First-principles data

Calculations on LaSi2TaO8 in I-4m2 with GGA-PBEsol yield a frequency of the lowest Γ-point optical mode (negative values denote imaginary frequencies) of 88.92 cm^-1.

Calculations on CaSe2 in I4/mmm with r²SCAN yield a hole effective mass (harmonic mean over directions) of 0.622 m0.

Calculations on NiPdPtFe in Pmmm with GGA-PBEsol yield a formation enthalpy of -0.12 eV atom⁻¹.

Calculations on InS in Fm-3m with r²SCAN yield an atomic volume of 22.4 Å³/atom. Experimentally, InS (Pnnm) has a volume of 23.29 Å³/atom (diffraction).